Zn₄MgO₅ (space group R3m) by DFT (PBE) → calculated largest eigenvalue gap in the neighborhood of the Fermi level 0.948 eV, calculated electronic gap between occupied and empty levels 0.948 eV [experiment: Zn0.8Mg0.2O (alloy, wurtzite, P63mc): optical gap 3.75 eV (film, 300 K, nominal composition, Mg fraction 0.1725 by EDX, Tauc plot of absorption)]
SnPtS3Se (space group P3m1), neutral H interstitial, under -0.8% of biaxial strain in the (0001) plane (on the ordered crystal's own axes), 24-atom cell by DFT (PBE) (remark: doubtful) → calculated largest eigenvalue gap in the neighborhood of the Fermi level 0.237 eV
Al₂PSb (space group R3m) by HSE06 hybrid DFT → calculated largest eigenvalue gap in the neighborhood of the Fermi level 1.153 eV, calculated electronic gap between occupied and empty levels 1.153 eV
HfGeO₄ (space group Cmmm), silicon dopant on a germanium site (Si(Ge)), 1 out of 4 by HSE06@PBE → calculated largest eigenvalue gap in the neighborhood of the Fermi level 3.221 eV, calculated electronic gap between occupied and empty levels 3.221 eV
Y3InN4 (space group R-3m) by DFT (PBEsol) → calculated largest eigenvalue gap in the neighborhood of the Fermi level 0.850 eV, calculated electronic gap between occupied and empty levels 0.850 eV
BiNaSSe (space group R3m), zinc dopant on a sodium site (Zn(Na)), 1 out of 7 by revPBE (remark: doubtful: the moment doesn't fit the electron count, so bands are partly filled on this k-mesh) → calculated largest eigenvalue gap in the neighborhood of the Fermi level 1.293 eV, calculated electronic gap between occupied and empty levels 0.000 eV
AlGa₂As₃ (space group P1) by optB88-vdW → calculated largest eigenvalue gap in the neighborhood of the Fermi level 0.820 eV, calculated electronic gap between occupied and empty levels 0.820 eV
AlInPAs (space group R3m), +3% biaxial strain in the (0001) plane, indexed on the ordered cell by DFT (PBEsol) → calculated largest eigenvalue gap in the neighborhood of the Fermi level 0.666 eV, calculated electronic gap between occupied and empty levels 0.666 eV
AlGaO₃ (space group R32), silicon dopant on an aluminum site (Si(Al)), 1 out of 8 by DFT (PBE) → calculated largest eigenvalue gap in the neighborhood of the Fermi level 3.402 eV, calculated electronic gap between occupied and empty levels 0.000 eV [experiment: AlGaO3 (alloy, R-3c): band gap 6.45 eV (film, XPS energy-loss onset)]
LiCr3O8 (space group Pnnm) by HSE06 hybrid DFT (remark: not the ground state) → calculated largest eigenvalue gap in the neighborhood of the Fermi level 2.821 eV, calculated electronic gap between occupied and empty levels 2.821 eV, maximum site-projected spin moment 2.396 Bohr magnetons
InGaAl2Se6 (space group R3) by HSE06@PBE → calculated largest eigenvalue gap in the neighborhood of the Fermi level 0.909 eV, calculated electronic gap between occupied and empty levels 0.909 eV
Mg₅CaTe₆ (space group Cm) by HSEsol → calculated largest eigenvalue gap in the neighborhood of the Fermi level 3.064 eV, calculated electronic gap between occupied and empty levels 3.064 eV
Ge3Si3N8 (space group Pm) by HSE06+D3(BJ) → calculated largest eigenvalue gap in the neighborhood of the Fermi level 4.586 eV, calculated electronic gap between occupied and empty levels 4.586 eV
monoclinic LiYO2 (space group P21/c), neutral O vacancy (4-fold site), 32-atom cell by PBE0@PBE → calculated largest eigenvalue gap in the neighborhood of the Fermi level 3.554 eV, calculated electronic gap between occupied and empty levels 2.710 eV
Li₃NaS₂ (space group Fd3̄m), zinc dopant on a sodium site (Zn(Na)), 1 out of 4 by r2SCAN meta-GGA → calculated largest eigenvalue gap in the neighborhood of the Fermi level 1.975 eV, calculated electronic gap between occupied and empty levels 0.000 eV
AlGaIn₂S₆ (space group R3) by DFT (PBEsol) (remark: doubtful) → calculated largest eigenvalue gap in the neighborhood of the Fermi level 1.069 eV, calculated electronic gap between occupied and empty levels 1.069 eV
Ti3Sn3N8 (space group P-6), C substituting for N (next to 3 Ti), 6.25% C by HSEsol (remark: doubtful) → calculated largest eigenvalue gap in the neighborhood of the Fermi level 1.539 eV
In₂TeSe (space group P1) by PBE0@PBE → calculated largest eigenvalue gap in the neighborhood of the Fermi level 1.515 eV, calculated electronic gap between occupied and empty levels 1.515 eV
15R-SiC (space group R3m), neutral carbon vacancy (V(C)) (site 5 of 5), 70-atom host supercell by r2SCAN meta-GGA → calculated largest eigenvalue gap in the neighborhood of the Fermi level 1.541 eV, calculated electronic gap between occupied and empty levels 0.000 eV [experiment: undoped SiC (15R, R3m): band gap 3.0 eV (indirect)]
PtSnS₂Se₂ (space group P3m1) by B3LYP → calculated largest eigenvalue gap in the neighborhood of the Fermi level 1.169 eV, calculated electronic gap between occupied and empty levels 1.169 eV
cinnabar (HgS), arsenic dopant on a sulfur site (As(S)), 1 out of 12 by DFT (PBEsol) (remark: doubtful: the moment doesn't fit the electron count, so bands are partly filled on this k-mesh) → calculated largest eigenvalue gap in the neighborhood of the Fermi level 0.641 eV, calculated electronic gap between occupied and empty levels 0.000 eV [experiment: undoped HgS (hexagonal, P3121): band gap 2.0 eV (300 K)]
Mo₂S₃Se (space group P2₁/m), bromine dopant on a selenium site (Br(Se)), 1 out of 4 by DFT-LDA → calculated largest eigenvalue gap in the neighborhood of the Fermi level 0.398 eV, calculated electronic gap between occupied and empty levels 0.000 eV [experiment: Mo2S3Se (alloy, P63/mmc): optical gap 1.79 eV (1 layer, photoluminescence)]
Ga₃InSe₄ (space group P3m1), neutral gallium vacancy (V(Ga)) (site 1 of 3), biaxial ε_∥ = -1% on (0001), 32 atoms/cell by DFT-LDA → calculated largest eigenvalue gap in the neighborhood of the Fermi level 0.431 eV, calculated electronic gap between occupied and empty levels 0.000 eV
ZnGeN₂ (space group R3̄m), neutral zinc vacancy (V(Zn)), 28-atom host supercell by HSE06 hybrid DFT → calculated largest eigenvalue gap in the neighborhood of the Fermi level 2.052 eV, calculated electronic gap between occupied and empty levels 0.000 eV, net spin magnetization integrated over the cell 1.996 Bohr magnetons, maximum site-projected spin moment 0.123 Bohr magnetons [experiment: undoped ZnGeN2 (Pna21): band gap 3.2 eV (powder, diffuse reflectance at room temperature)]